According to TASK, Li2CaSe2 (No. 164) has a theoretical bandgap of 4.45 eV.
According to HSE06, 2H-YCuO2 (No. 194) has a theoretical bandgap of 4.01 eV. In the lab, YCuO2 (phase not stated) shows an optical gap of 3.5 eV.
At the sX-LDA level, 1T-tantalum(IV) telluride (No. 164) shows a theoretical bandgap of 0.00 eV. Experimentally, TaTe2 (C2/m) has a band gap of 0 eV (metallic, no gap).
According to r2SCAN, InHCl (No. 139) (external pressure of 4 GPa) has a theoretical bandgap of 2.56 eV.